Crystal; Symmetry; Case; Method; Remark; Result; experiment
SnZrS2Te2; P3m1; -; DFT-LDA; -; density of states within about 0.4 eV of the Fermi level 0.303 states/eV per atom; -
TaVNb2N4; Pmm2; 2 + 2 superlattice; DFT-LDA; -; density of states within about 0.4 eV of the Fermi level 0.149 states/eV per atom; -
NbTaZr2N4; P2_1/m; superlattice, 2/2 stacking; AM05; -; density of states within about 0.4 eV of the Fermi level 0.337 states/eV per atom; -
Pb4C2SnGe; P3m1; superlattice, 1/1 stacking; DFT (PBE); -; density of states within about 0.4 eV of the Fermi level 0.370 states/eV per atom; -
Al2Co4WTi; P4/mmm; superlattice, 2/2 stacking; PW91; -; "density of states within about 0.4 eV of the Fermi level 0.661 states/eV per atom; spin polarisation near the Fermi level 34.29 %; largest spin moment on one atom 1.162 μB"; -
ScHfN2; P4/mmm; superlattice, 1/1 stacking; DFT-LDA; -; density of states within about 0.4 eV of the Fermi level 0.206 states/eV per atom; -
Nb2Ti2ZrHfN6; P3m1; superlattice, 1/1 stacking; DFT (PBEsol); -; density of states within about 0.4 eV of the Fermi level 0.393 states/eV per atom; -
SnSi2; Imma; -; DFT-LDA; -; density of states within about 0.4 eV of the Fermi level 0.138 states/eV per atom; -
palladium; Fm-3m; -; RPBE; doubtful; density of states within about 0.4 eV of the Fermi level 1.710 states/eV per atom; -
NiCoSi4; R-3m; -; DFT-LDA; -; density of states within about 0.4 eV of the Fermi level 0.179 states/eV per atom; -
FeB; Cmcm; -; r2SCAN meta-GGA; -; "density of states within about 0.4 eV of the Fermi level 0.496 states/eV per atom; spin polarisation near the Fermi level -47.17 %; largest spin moment on one atom 1.943 μB"; FeB (Pnma): ordered moment 1.1 μB (for Fe, 4 K, magnetisation)
PtCo2Pd; C2/m; -; DFT-LDA; -; "density of states within about 0.4 eV of the Fermi level 1.209 states/eV per atom; spin polarisation near the Fermi level -59.29 %; largest spin moment on one atom 1.834 μB"; -